PBE run on AuAlMn2O6 (Pmm2), P = 5 GPa (remark: doubtful: it relaxed to a cell whose proportions differ from the given one's by over 8%) finished: theoretical E_gap = 0.0 eV
B3PW91 run on ordered Si0.125Ge0.875 (P-43m) finished: theoretical E_gap = 1.0 eV
HSE06@PBE run on LaZnPO (P4/nmm), under biaxial strain of +1% in the (100) plane finished: theoretical E_gap = 1.5 eV; vs lab value: unstrained LaZnPO (P4/nmm): band gap 1.5 eV (approximate)
HSE06@PBE run on lead(II) selenide (P63/mmc) finished: theoretical E_gap = 1.6 eV; vs lab value: PbSe (rocksalt, Fm-3m): band gap 0.26 eV (direct)
GLLB-SC run on Li8HfO6 (R-3) finished: theoretical E_gap = 9.0 eV
PBE0@PBE run on W3MoO12 (P4), -3% uniaxial strain along [001] finished: theoretical E_gap = 2.7 eV
HSE06@PBE run on antifluorite rubidium sulphide, P = 2 GPa finished: theoretical E_gap = 3.2 eV
LDA run on AgGaSeS (I212121), under biaxial strain of -3% in the (001) plane finished: theoretical E_gap = 0.5 eV; vs lab value: AgGaSeS (alloy, I-42d): band gap 2.33 eV (nanostructure, UV-vis absorption edge extrapolation)
RPBE run on ZrO2 (P42/nmc), +3% uniaxial strain along [001] finished: theoretical E_gap = 4.2 eV; vs lab value: unstrained ZrO2 (tetragonal, P42/nmc): band gap 5.8 eV
vdW-DF-C09 run on brookite titania, uniaxial strain ε = +3% along [010] finished: theoretical E_gap = 2.3 eV; vs lab value: unstrained TiO2 (brookite, Pbca): band gap 3.1 eV
WC run on SnH (P42/mmc) finished: theoretical E_gap = 0.0 eV
LDA run on Ga2AlN3 (Immm), uniaxial strain ε = -0.5% along [001] finished: theoretical E_gap = 1.2 eV; vs lab value: Ga2AlN3 (alloy, P63mc): band gap 4.09 eV (film, photoluminescence peak)
HSE06@PBE run on SrPbZr2O6 (Pmm2) finished: theoretical E_gap = 4.8 eV
HSE06@PBE run on In2GaAlO6 (R3), -4.5% biaxial strain in (0001), no Poisson relaxation finished: theoretical E_gap = 4.4 eV
r2SCAN run on Ag3Zn3Ge2 (Pmm2) finished: theoretical E_gap = 0.0 eV
PBE run on ordered SnSe0.5Te0.5 (R-3m), keeping the Pb2SeTe lattice (remark: doubtful: the gap is so narrow that the bands may be crossed or inverted) finished: theoretical E_gap = 0.0 eV
LAK run on NaLiSO (P3m1) finished: theoretical E_gap = 0.5 eV
PBEsol run on ordered Ga0.75Al0.25As (Cm) finished: theoretical E_gap = 0.7 eV; vs lab value: Ga0.75Al0.25As (alloy, F-43m): band gap 1.81 eV (film, 300 K, direct, reflectivity)
HSEsol run on Cs4SnTeS3 (Imm2), ordering with Cm symmetry, 33% of pairs unlike finished: theoretical E_gap = 2.7 eV
revPBE run on Ta2WN3 (R32) finished: theoretical E_gap = 0.0 eV
PBE0@PBE run on Pb2SnI6 (P3m1) finished: theoretical E_gap = 3.3 eV
r2SCAN run on WHfS4 (P-6m2), keeping the WMoS4 lattice finished: theoretical E_gap = 0.0 eV
GW (G0W0@PBE) run on α-PtO2 (P-3m1) finished: theoretical E_gap = 2.5 eV; vs lab value: PtO2 (P-3m1): band gap 1.8 eV (nanostructure, quoted from Jin et al.)
PBE+D3(BJ) run on strontium stannate (Imma), under biaxial strain of -0.75% in the (001) plane finished: theoretical E_gap = 1.5 eV; vs lab value: unstrained SrSnO3 (Pnma): band gap 4.16 eV
PBEsol run on ZrCo2Sn (Fm-3m), keeping the TiCo2Sn lattice finished: theoretical E_gap = 0.0 eV
r2SCAN run on MnP-type nickel monosilicide, uniaxial strain ε = +2.4% along [001] finished: theoretical E_gap = 0.0 eV; vs lab value: unstrained NiSi (Pnma): band gap 0 eV (metallic, no gap)
optB86b-vdW run on titanium mononitride (Fm-3m), keeping the ZrN lattice finished: theoretical E_gap = 0.0 eV; vs lab value: unstrained TiN (rock-salt (B1), Fm-3m): band gap 0 eV (a metal, no gap)
LDA run on ScGaN2 (P4/mmm), +1% biaxial strain in the (100) plane finished: theoretical E_gap = 0.0 eV
r2SCAN run on YBa2Cu3O7 (Pmmm) finished: theoretical E_gap = 0.0 eV
r2SCAN+D3(BJ) run on B1 cadmium(II) oxide (remark: doubtful: so small a gap may close between the k-points) finished: theoretical E_gap = 0.1 eV; vs lab value: band gap 0.84 eV (rocksalt, 300 K, indirect)
r2SCAN+rVV10 run on ordered SnS0.5Se0.5 (Pmn21) finished: theoretical E_gap = 0.9 eV
PBE run on ordered W0.5Mo0.5O3, two-dimensional (2D) nanosheet (remark: doubtful: the gap is so narrow that the bands may be crossed or inverted) finished: theoretical E_gap = 0.0 eV